Calculations on MoNbGe4 in #12 with GAM yield a volume of 15.2 Å³/atom.
With PBEsol, we obtain for Ba4N2HBr in R-3m (+1.5% biaxial strain in the (0001) plane) a volume of 26.0 Å³/atom.
With rVV10, we obtain for PF3 in #40 (at 0.5 GPa) a volume of 15.9 Å³/atom.
Calculations on Sn2CdBa3O8 in #6 with PBEsol yield a volume of 15.9 Å³/atom.
Calculations on ZnAg2GeS3Te in #8 with optPBE-vdW yield a volume of 24.4 Å³/atom.
Calculations on Nb2Ru in P-3m1 with r2SCAN+D3(BJ) yield a volume of 16.1 Å³/atom.
Calculations on SrIn2O4 in Pnma (+1.2% uniaxial strain along [001]) with PET-MAD-S 1.6+D3(BJ) (machine-learned potential) yield a volume of 13.2 Å³/atom. Experiment gives unstrained SrIn2O4 (Pnma) a volume of 13.10 Å³/atom (diffraction).
With PBEsol, we obtain for RbCsHOCl in #1 (+0.75% (001) biaxial strain) a volume of 26.5 Å³/atom.
Calculations on PtPd5 in #65 with r2SCAN yield a volume of 15.0 Å³/atom.
With vdW-DF-cx, we obtain for AuV2Ti in #216 a volume of 14.7 Å³/atom.
Calculations on Hg2Mg2Se3Te in #156 with PBEsol yield a volume of 29.1 Å³/atom.
Calculations on CoIrSrB2 in #119 with r2SCAN+rVV10 yield a volume of 14.9 Å³/atom.
With HSE06, we obtain for Ga5N2As3 in R3m (at 12 GPa) a volume of 16.2 Å³/atom.
Calculations on Pt8NiPd in P4/m (+1.6% biaxial strain in the (001) plane) with HSE06 (remark: doubtful) yield a volume of 15.1 Å³/atom.
Calculations on Hg2CdTe3 in #36 with PBEsol yield a volume of 34.4 Å³/atom.
Calculations on In2AgCuS4 in #82 with PET-OMat-S (machine-learned potential) yield a volume of 23.4 Å³/atom.
With HSE06+D3(BJ), we obtain for AlScSb2S6 in #160 a volume of 20.9 Å³/atom.
With LDA, we obtain for In3S2 in #12 a volume of 23.1 Å³/atom.
With PET-OMAD-S (machine-learned potential), we obtain for Cu4BaAs2 in #65 (+2.4% (100) biaxial strain) a volume of 18.5 Å³/atom. Measurements on unstrained Cu4BaAs2 (R-3m) find a volume of 18.09 Å³/atom (diffraction).
With r2SCAN+D4, we obtain for Ga3InTe2Se2 in #160 (+1% (0001) biaxial strain) a volume of 29.1 Å³/atom.
With PET-MAD-S 1.6 (machine-learned potential), we obtain for PdTeSe in #31 a volume of 23.6 Å³/atom.
With rVV10, we obtain for Al4Ga4TeSe7 in #156 (-2% uniaxial deformation along [11-20]) a volume of 26.1 Å³/atom.
With SevenNet-0 (machine-learned potential), we obtain for HfLuGe4 in #6 a volume of 19.2 Å³/atom.
Calculations on Ga2In2N3As in #25 with LDA yield a volume of 15.6 Å³/atom.